First-principles data

| Crystal | Symmetry | System | Functional | Remark | Result | measured |
|---|---|---|---|---|---|---|
| tetradymite-type Bi₂Se₂Te | - | - | DD-r2SCANH | - | calculated minimum direct energy gap 1.214 eV | Bi2Se2Te (alloy, R-3m): band gap 0.25 eV (ARPES at 10-80 K) |
| In₃NaP₂Se₂ | P4̄m2, tetragonal | - | DD-r2SCANH | - | calculated bandgap 1.9 eV | - |
| GaYO₂S | P4mm, tetragonal | - | SevenNet-l3i5+D3(BJ) (machine-learned potential) | - | heat of formation -2.4 eV per atom | - |
| CsMg4As3 | P4/mmm | - | r2SCAN meta-GGA | without LO-TO splitting | top zone-centre optical mode 316 1/cm | - |
| TiNb2Mo | Fm-3m | - | DFT (PBEsol) | - | atomic volume 16 Å³ per atom | - |
| IrPrSi | P4/nmm, tetragonal | - | MS-B86bl | 4f moments left out | magnetic moment per atom 0.0 Bohr magnetons per atom | - |
| Ag₂SrBaP₂ | P3̄m1, trigonal | - | r2SCAN meta-GGA | - | heat of formation -0.9 eV per atom | - |
| BiSCl | P6₃mc, hexagonal | - | rev-vdW-DF2 | without LO-TO splitting | top zone-centre optical mode 265 1/cm | - |
| MoNb | Imma, orthorhombic | - | PET-OMAD-S (machine-learned potential) | - | Hill shear modulus 65.64 GPa; Young's modulus E in the Hill approximation 177.6 GPa; ΔE relative to the CsCl-type structure 0.43 meV/atom; Poisson's ratio ν_H in the Hill approximation 0.353; polycrystalline longitudinal sound velocity 5.484 km/s; polycrystalline shear wave velocity 2.615 km/s | - |
| Nb₂Ta₂CN | Pm, monoclinic | on the lattice of Ta2V2CN | r2SCAN meta-GGA | - | electron-phonon mass enhancement parameter λ 0.374; electron mean free path λ (300 K) 9.673 nm | - |
| KTlRb₂H₄ | Cmmm, orthorhombic | - | RPA@r2SCAN | - | heat of formation -0.1 eV per atom | - |
| 2H-CuAlO2 | P63/mmc | -2.4% biaxial strain in the (11-20) plane | r2SCAN meta-GGA | without LO-TO splitting | top zone-centre optical mode 899 1/cm | unstrained CuAlO2 (delafossite 3R, R-3m): highest zone-centre phonon 773 cm⁻¹ (powder, 300 K, Raman spectroscopy) |
| AgLa₃Mg₂ | P4/mmm, tetragonal | - | optB88-vdW | - | heat of formation -0.2 eV per atom | - |
| InRu₃Zr₂ | P4/mmm, tetragonal | - | DFT-LDA | doubtful: it includes the strain energy of another functional's geometry | heat of formation -0.5 eV per atom | - |
| InCsS₂ | I4̄m2, tetragonal | - | DFT (PBEsol) | - | B_0 35 GPa | - |
| Ti2Zn2Sn | Cmmm | on the lattice of Sc2Zn2Sn | r2SCAN meta-GGA | - | electron-phonon mass enhancement parameter λ 0.605; electron mean free path λ (300 K) 1.951 nm | - |
| Cd₂Si₂PAs₃ | C2, monoclinic | - | DFT (PBEsol) | - | harmonic mean of the directional hole effective masses 0.148 m₀; Hill shear modulus 34.23 GPa; Young's modulus E in the Hill approximation 88.44 GPa; Poisson's ratio ν_H in the Hill approximation 0.292; polycrystalline longitudinal sound velocity 4.895 km/s; polycrystalline shear wave velocity 2.653 km/s | - |
| NbCu₃Se₃Te | R3m, rhombohedral | - | PET-OMAD-S (machine-learned potential) | without LO-TO splitting | top zone-centre optical mode 304 1/cm | - |
| TaZnGaGe | I-4m2 | - | DFT (PBEsol) | - | heat of formation -0.1 eV per atom | - |
| GaInHf₄N₂ | P6̄m2, hexagonal | - | DFT (PBEsol) | - | atomic volume 16 Å³ per atom | - |
| TiPt2Cu | I4/mmm | - | r2SCAN meta-GGA | - | atomic volume 14 Å³ per atom | - |
| Mn₂Sr₂BaO₈ | R3m, rhombohedral | - | r2SCAN+rVV10 | - | heat of formation -2.6 eV per atom | - |
| La4Ti2MgZnN2 | I4/mmm | - | HSE06 hybrid DFT | - | D(E) averaged from about 0.2 eV below to about 0.2 eV above E_F 0.527 states/eV per atom; near-E_F spin polarization 23.52 %; maximum atom-resolved spin moment 0.729 Bohr magnetons | - |
| Zr₄Si₂CN | P3̄m1, trigonal | - | PET-MAD-S 1.6 (machine-learned potential) | - | Hill shear modulus 72.22 GPa; Young's modulus E in the Hill approximation 186.5 GPa; C11 215.5 GPa; C12 109.0 GPa; C13 120.6 GPa; C33 208.4 GPa | - |
| Sr2ZnO2I2 | C2/m | - | DFT (PBEsol) | - | heat of formation -2.1 eV per atom | - |
| InRh₂Fe | P4/mmm, tetragonal | -3% uniaxial strain along [100] | r2SCAN+rVV10 | - | calculated bandgap 0.0 eV | - |
| CoMo | P4/mmm, tetragonal | - | r2SCAN meta-GGA | - | mass density 10.15 g cm⁻³; mean nearest-neighbour distance 2.613 Å; unit-cell parameter a 2.625 Å; unit-cell parameter c 3.677 Å; average nearest-neighbor distance at the 12-coordinate Co site 2.617 Å | - |
| InMg₂NaS₄ | I4̄2m, tetragonal | - | DFT (PBEsol) | - | B_0 47 GPa | - |
| B₂CTe | I4̄2d, tetragonal | - | DFT-LDA | without LO-TO splitting | top zone-centre optical mode 901 1/cm | - |
| Bi2Sb4O8Te | P-1 | - | HSE06 hybrid DFT | - | atomic volume 23 Å³ per atom | - |
| KNO₂ | C2, monoclinic | - | GAM | doubtful | electron band mass 4.10 m₀ | - |
| 1T-HfS2 | P-3m1 | +1.5% biaxial strain in the (0001) plane | PET-OMat-S+D3(BJ) (machine-learned potential) | - | elastic strain energy 4.944 meV/atom; mean biaxial stress (tension positive) 2.439 GPa | - |